Ba6Fe3Ge5Te5 [R-3m] by PBE → site magnetic moment (max.) 1.89 Bohr magnetons, volume magnetization μ0M 0.11 T, magnitude of the spin polarisation P at the Fermi energy 4 %, energy by which FM order is favored over the best competing order 0.0 meV per magnetic atom
AlMoO3 [R-3] by r2SCAN → site magnetic moment (max.) 0.97 Bohr magnetons, volume magnetization μ0M 0.00 T, energy by which FM order is favored over the best competing order -61 meV per magnetic atom
Ni2CoSe3 [P63/mcm] by r²SCAN+rVV10 → site magnetic moment (max.) 2.07 Bohr magnetons, volume magnetization μ0M 0.08 T, magnitude of the spin polarisation P at the Fermi energy 13 %
α-ferric oxide by r2SCAN → site magnetic moment (max.) 3.70 Bohr magnetons, volume magnetization μ0M 0.00 T, energy by which FM order is favored over the best competing order -397.9 meV per magnetic atom; vs experiment: ordered moment 5 μB (α, corundum, for Fe), saturation magnetisation 0.003 T (α, weak moment of canted antiferromagnet)
AlMoF6 [Fm-3m] by r2SCAN → site magnetic moment (max.) 1.73 Bohr magnetons, volume magnetization μ0M 0.00 T, energy by which FM order is favored over the best competing order -2 meV per magnetic atom
Li4O7OsRu [P1] by r2SCAN → site magnetic moment (max.) 1.25 Bohr magnetons, volume magnetization μ0M 0.00 T
NbVF6 [R-3] by r²SCAN+U → site magnetic moment (max.) 2.16 Bohr magnetons, volume magnetization μ0M 0.31 T, energy by which FM order is favored over the best competing order 1 meV per magnetic atom
CeU2O6 [P-3m1] by r²SCAN+U (remark: the magnetic order is undecided) → site magnetic moment (max.) 1.47 Bohr magnetons, volume magnetization μ0M 0.38 T, magnitude of the spin polarisation P at the Fermi energy 100 %, energy by which FM order is favored over the best competing order 1 meV per magnetic atom
RaCrO3 [P63/mmc] by r²SCAN+U → site magnetic moment (max.) 1.75 Bohr magnetons, volume magnetization μ0M 0.32 T, magnitude of the spin polarisation P at the Fermi energy 100 %, energy by which FM order is favored over the best competing order 7 meV per magnetic atom
Fe7Ge4O16 [P2/m] by r²SCAN+U → site magnetic moment (max.) 4.01 Bohr magnetons, volume magnetization μ0M 1.19 T, energy by which FM order is favored over the best competing order 2 meV per magnetic atom
CuF6Mn2 [Cc] by r²SCAN+U (remark: the magnetic order is undecided) → site magnetic moment (max.) 4.27 Bohr magnetons, volume magnetization μ0M 0.00 T, energy by which FM order is favored over the best competing order -32.7 meV per magnetic atom
Ba2CuO4Pd [C2/m] by r2SCAN → site magnetic moment (max.) 0.55 Bohr magnetons, volume magnetization μ0M 0.00 T, energy by which FM order is favored over the best competing order -44.8 meV per magnetic atom
cesium hexachlorouranate(IV) (Cs2UCl6) [P-3m1] by r²SCAN+rVV10 (remark: the magnetic order is undecided) → site magnetic moment (max.) 1.87 Bohr magnetons, volume magnetization μ0M 0.08 T, energy by which FM order is favored over the best competing order 0.0 meV per magnetic atom
Mn3Se4 [Cmmm] by r2SCAN → site magnetic moment (max.) 4.30 Bohr magnetons, volume magnetization μ0M 1.02 T, magnitude of the spin polarisation P at the Fermi energy 100 %, energy by which FM order is favored over the best competing order 12 meV per magnetic atom
H3MnNa [Pm-3m] by r2SCAN → site magnetic moment (max.) 3.24 Bohr magnetons, volume magnetization μ0M 0.96 T, magnitude of the spin polarisation P at the Fermi energy 53 %
NbP2S6V [C2] by r2SCAN → site magnetic moment (max.) 2.12 Bohr magnetons, volume magnetization μ0M 0.00 T
Be2MnNiP [P4/nmm] by r²SCAN+rVV10 → site magnetic moment (max.) 3.27 Bohr magnetons, volume magnetization μ0M 0.00 T, magnitude of the spin polarisation P at the Fermi energy 0.0 %, energy by which FM order is favored over the best competing order -103 meV per magnetic atom
YCoI [P-3m1] by r²SCAN+rVV10 (remark: the magnetic order is undecided) → site magnetic moment (max.) 1.64 Bohr magnetons, volume magnetization μ0M 0.16 T, magnitude of the spin polarisation P at the Fermi energy 22 %, energy by which FM order is favored over the best competing order 0.5 meV per magnetic atom
LaYNiMnO6 [Pc] by r2SCAN → site magnetic moment (max.) 2.55 Bohr magnetons, volume magnetization μ0M 0.00 T, energy by which FM order is favored over the best competing order -1 meV per magnetic atom
VMoSeS3 [P3m1] by r²SCAN+rVV10 (remark: the magnetic order is undecided) → site magnetic moment (max.) 0.91 Bohr magnetons, volume magnetization μ0M 0.10 T, energy by which FM order is favored over the best competing order 0.0 meV per magnetic atom
CuLa2O6Tc [P2_1/c] by r²SCAN+rVV10 → site magnetic moment (max.) 1.57 Bohr magnetons, volume magnetization μ0M 0.00 T, energy by which FM order is favored over the best competing order -120.6 meV per magnetic atom
silver chromium diselenide (AgCrSe2) [R3m] by r2SCAN → site magnetic moment (max.) 2.93 Bohr magnetons, volume magnetization μ0M 0.00 T, energy by which FM order is favored over the best competing order -2 meV per magnetic atom; vs experiment: ordered moment 2.7 μB (for Cr, neutron diffraction), saturation moment per atom 0.7 μB (hexagonal delafossite-type, polar R3m, single crystal, in a saturating field, pulsed-field magnetization)
CoMg6O8 [Fm-3m] by r2SCAN (remark: the magnetic order is undecided) → site magnetic moment (max.) 0.88 Bohr magnetons, volume magnetization μ0M 0.00 T, energy by which FM order is favored over the best competing order -1 meV per magnetic atom
CuGdSi [P6_3/mmc] by r2SCAN → site magnetic moment (max.) 7.10 Bohr magnetons, volume magnetization μ0M 1.46 T, magnitude of the spin polarisation P at the Fermi energy 55 %, energy by which FM order is favored over the best competing order 3 meV per magnetic atom; vs experiment: CuGdSi (AlB2 type, P6/mmm): saturation moment per atom 2.3 μB